crystal & symmetry & case & method & remark & result & experiment \\
\hline
Li2PtH4 & I4/mmm & - & PW91 & - & electron effective mass 0.36 electron masses & - \\
rock-salt SrTe & Fm-3m & (110) surface, 11.9 Å film & PBE & - & electron affinity 2.60 eV & SrTe (Fm-3m): electron affinity 2.4 eV (temperature dependence of conductivity and thermionic emission) \\
cinnabar HgTe & P3121 & (10-10) surface, 9.6 Å film & PBEsol+D3(BJ) & doubtful: it includes the strain energy of another functional's geometry & surface energy 0.68 J/m² & - \\
Pt3S2Se4 & Cm, monoclinic & (010) facet, t_film = 5.6 Å & LDA & doubtful & density of states within about 0.2 eV of the Fermi level 0.346 states/eV per atom & - \\
orthorhombic tridymite (silicon dioxide) & C2221, orthorhombic & (110) facet, t_film = 13.2 Å & LDA & - & calculated band gap 1.51 eV & bulk SiO2 (phase not stated): band gap 9.0 eV (300 K) \\
Au3Ag2Cu7 & P-4m2, tetragonal & - & PBE & doubtful & density of states within about 0.4 eV of the Fermi level 0.244 states/eV per atom & - \\
Zn & Fm-3m & - & PBEsol & - & lattice constant a 3.823 Å; density 7.771 g/cm³; mean distance to the nearest neighbour 2.703 Å; shortest distance between two atoms 2.703 Å & Zn (distorted hcp, P63/mmc): density 7.13 g/cm³ \\
ordered WGe0.5Si1.5 & Amm2, orthorhombic & (010) facet, t_film = 6.9 Å & PBE & - & mean distance to the nearest neighbour 2.545 Å; distance between the film's outermost nuclei 5.169 Å; shortest distance between two atoms 2.481 Å & - \\
calcium fluoride & Pmc21, orthorhombic & (010) facet, t_film = 8.3 Å & HSE06@PBE & - & calculated smallest direct gap 7.970 eV & bulk CaF2 (fluorite, Fm-3m): smallest direct gap 11.7 eV (single crystal, Γ15-Γ1 interband transition, above exciton peak, reflection spectra) \\
CdI2-type iron(II) chloride & - & 2D sheet, 3-layer stack & LDA & - & density of states within about 0.2 eV of the Fermi level 0.936 states/eV per atom; spin polarisation near the Fermi level -100 %; largest spin moment on one atom 3.378 μB & - \\
CdMgSTe & P3m1 & - & PET-MAD-S 1.6 (machine-learned potential) & - & formation energy -0.96 eV per atom & - \\
Ti2NbN3 & I4/mmm, tetragonal & - & r2SCAN & - & lattice constant a 3.047 Å; lattice constant c 12.89 Å; density 6.401 g/cm³; mean distance to the nearest neighbour 2.110 Å; shortest distance between two atoms 2.087 Å & - \\